Simulation summary

We ran revTPSS on barium disilicide (P6/mmm) (uniaxial strain ∥ [11-20]: -0.5%) and found that its volume per atom is 24.4 Å³/atom. Experiment gives unstrained BaSi2 (P6/mmm) a volume of 26.87 Å³/atom (diffraction).